spinel CdFe2O4 (space group Fd-3m) | r2SCAN | theoretical band gap E_g 1.5 eV [observed: band gap 2.3 eV]
YAg (space group Pm-3m) | r2SCANh | lattice parameter a 3.629 Å [observed: a = 3.619 Å (300 K)]
orthorhombic BaMnF4 (barium manganese fluoride) (space group Cmc21) | r2SCAN | C44 21.0 GPa | C66 23.5 GPa
In4Te3 (space group Pnnm), on the r2SCAN+rVV10 structure | TASK | theoretical smallest direct gap 0.63 eV [observed: band gap 0.48 eV]
TaCl3 (space group C2/m) | RPBE | lattice parameter a 6.408 Å | unit-cell parameter b 10.057 Å | cell parameter along the c axis 7.633 Å | β angle 98.31 °
B3 beryllium telluride, geometry: r2SCAN | GLLB-SC | theoretical band gap E_g 3.2 eV [observed: band gap 2.8 eV (indirect)]
orthorhombic Mn3B4 (space group Immm) | rVV10 | atomic volume 8 Å3/atom [observed: volume 8.24 Å³/atom (diffraction)]
spinel manganese ferrite, after r2SCAN+U structural relaxation | G0W0@r2SCAN+U with spin-orbit coupling | theoretical band gap E_g 1.8 eV [observed: MnFe2O4 (Fd-3m): optical gap 1.5 eV (nanostructure, 6 nm, diffuse reflectance)]
BeBr2 (space group Ibam) | r2SCAN-L | enthalpy of formation -1.1 eV per atom [observed: formation enthalpy -1.221 eV/atom (298.15 K)]
orthorhombic RbCuZrSe3 (space group Cmcm) | RPBE | atomic volume 28 Å3/atom
AlB2-type scandium diboride | PBE0 | atomic volume 10 Å3/atom [observed: volume 10.08 Å³/atom (diffraction)]
CoP3 (space group Im-3) | PET-OMAD, Reuss's bound at 300 K, on a structure that the potential relaxed and DFT didn't | K_0 148 GPa [observed: bulk modulus 152 GPa (skutterudite)]
orthorhombic perovskite sodium manganese trifluoride | LAK | enthalpy of formation -3.1 eV per atom
orthorhombic MoI2 (molybdenum diiodide) (space group Cmce) | vdW-DF2 | magnetization M 0.0 μB/atom
monoclinic Ca3WO6 (tricalcium tungstate) (space group P21/c) | PBE+U | enthalpy of formation -3.0 eV per atom [observed: formation enthalpy -2933 kJ/mol (298 K)]
perovskite gadolinium scandate | HSEsol | high-frequency dielectric constant 4.25